We ran PET-OMat-S (machine-learned potential) on As<sub>2</sub>BGa<sub>2</sub>Sb [P3m1, #156] and found that its C44 is 39.02 GPa, its Poisson's ratio (Hill) is 0.227, its Vickers hardness predicted by an empirical model is 6.849 GPa, its longitudinal sound velocity v<sub>l</sub> (polycrystalline) is 4.914 km s⁻¹, its speed of sound (shear waves, polycrystal) is 2.920 km s⁻¹ and its elastic Debye temperature θ<sub>D</sub> is 343.8 K.
We ran PET-OMat-S (machine-learned potential) on ScAuTe2 [R-3m] and found that its C44 is 4.19 GPa and its Poisson's ratio (Hill) is 0.380.
When PdCu2Al3 [P4/mmm] is calculated with SevenNet-l3i5 (machine-learned potential), the C44 is 43.26 GPa and the Poisson's ratio (Hill) is 0.445.
When Ag<sub>3</sub>FTe [R3, #146] is calculated with SevenNet-0 (machine-learned potential), the C44 is 5.27 GPa, the Poisson's ratio (Hill) is 0.410, the longitudinal sound velocity v<sub>l</sub> (polycrystalline) is 1.802 km s⁻¹, the speed of sound (shear waves, polycrystal) is 0.705 km s⁻¹ and the elastic Debye temperature θ<sub>D</sub> is 84.72 K.
As measured, C2N3Ti5 (alloy, Fm-3m) has a Poisson's ratio of 0.212 (298 K, sound velocity). When C<sub>2</sub>N<sub>3</sub>Ti<sub>5</sub> [P-6m2, #187] is calculated with PET-OMat-S (machine-learned potential), the C44 is 37.72 GPa and the Poisson's ratio (Hill) is 0.313.
When Ir<sub>6</sub>MoZr [P4/mmm, #123] is calculated with PET-MAD-S 1.6 (machine-learned potential), the C44 is 229.5 GPa, the Poisson's ratio (Hill) is 0.201, the longitudinal sound velocity v<sub>l</sub> (polycrystalline) is 5.242 km s⁻¹, the speed of sound (shear waves, polycrystal) is 3.205 km s⁻¹ and the elastic Debye temperature θ<sub>D</sub> is 427.7 K.
We ran PBEsol on In<sub>4</sub>SSn<sub>2</sub>Te [I-4, #82] and found that its C44 is 20.95 GPa, its Poisson's ratio (Hill) is 0.322, its longitudinal sound velocity v<sub>l</sub> (polycrystalline) is 3.333 km s⁻¹, its speed of sound (shear waves, polycrystal) is 1.707 km s⁻¹ and its elastic Debye temperature θ<sub>D</sub> is 177.3 K.
We ran PBEsol on AlAu<sub>2</sub>Zr [Fm-3m, #225] and found that its C44 is 37.14 GPa, its Poisson's ratio (Hill) is 0.431, its longitudinal sound velocity v<sub>l</sub> (polycrystalline) is 3.893 km s⁻¹, its speed of sound (shear waves, polycrystal) is 1.354 km s⁻¹ and its elastic Debye temperature θ<sub>D</sub> is 175.7 K.
When Cu2AlBSe4 [I-4] is calculated with SevenNet-l3i5+D3(BJ) (machine-learned potential), the C44 is 32.12 GPa, the Poisson's ratio (Hill) is 0.345, the longitudinal sound velocity v<sub>l</sub> (polycrystalline) is 4.498 km s⁻¹, the speed of sound (shear waves, polycrystal) is 2.190 km s⁻¹ and the elastic Debye temperature θ<sub>D</sub> is 274.6 K.
When NiScSn [F-43m, #216] is calculated with PBEsol, the C44 is 36.55 GPa, the unscreened plasma energy averaged over polarisation directions is 4.014 eV, the directionally averaged resistivity–mean free path product is 10.77 10⁻¹⁶ Ω m², the Poisson's ratio (Hill) is 0.312, the longitudinal sound velocity v<sub>l</sub> (polycrystalline) is 5.039 km s⁻¹ and the speed of sound (shear waves, polycrystal) is 2.632 km s⁻¹.
We ran MACE-MPA-0 (machine-learned potential) on AgBiCaO<sub>4</sub> [I-4, #82] (remark: doubtful: the cell is unstable against strain in DFT) and found that its C44 is 8.28 GPa, its Poisson's ratio (Hill) is 0.408, its longitudinal sound velocity v<sub>l</sub> (polycrystalline) is 2.931 km s⁻¹, its speed of sound (shear waves, polycrystal) is 1.154 km s⁻¹ and its elastic Debye temperature θ<sub>D</sub> is 139.7 K.
When Hf<sub>2</sub>S<sub>4</sub>Se<sub>2</sub>Zr [P3m1, #156] is calculated with MACE-MPA-0+D3(BJ) (machine-learned potential), the C44 is 8.25 GPa and the Poisson's ratio (Hill) is 0.247.
We ran PBEsol on Ir<sub>5</sub>Ru<sub>3</sub> [P4/mmm, #123] and found that its C44 is 290.1 GPa, its Poisson's ratio (Hill) is 0.227, its longitudinal sound velocity v<sub>l</sub> (polycrystalline) is 6.092 km s⁻¹, its speed of sound (shear waves, polycrystal) is 3.620 km s⁻¹ and its elastic Debye temperature θ<sub>D</sub> is 497.9 K.
When CNb<sub>2</sub>Si [P6<sub>3</sub>/mmc, #194] is calculated with PET-OMAD-S (machine-learned potential), the C44 is 172.8 GPa, the Poisson's ratio (Hill) is 0.276, the longitudinal sound velocity v<sub>l</sub> (polycrystalline) is 7.024 km s⁻¹, the speed of sound (shear waves, polycrystal) is 3.909 km s⁻¹ and the elastic Debye temperature θ<sub>D</sub> is 541.5 K.
We ran MACE-MPA-0 (machine-learned potential) on LiInS2 [R-3m] and found that its C44 is 26.41 GPa, its Poisson's ratio (Hill) is 0.241, its longitudinal sound velocity v<sub>l</sub> (polycrystalline) is 4.931 km s⁻¹, its speed of sound (shear waves, polycrystal) is 2.882 km s⁻¹ and its elastic Debye temperature θ<sub>D</sub> is 356.5 K.
When AsLiRuZr [F-43m, #216] is calculated with PBEsol, the C44 is 87.34 GPa, the Poisson's ratio (Hill) is 0.315, the longitudinal sound velocity v<sub>l</sub> (polycrystalline) is 5.556 km s⁻¹, the speed of sound (shear waves, polycrystal) is 2.887 km s⁻¹ and the elastic Debye temperature θ<sub>D</sub> is 393.2 K.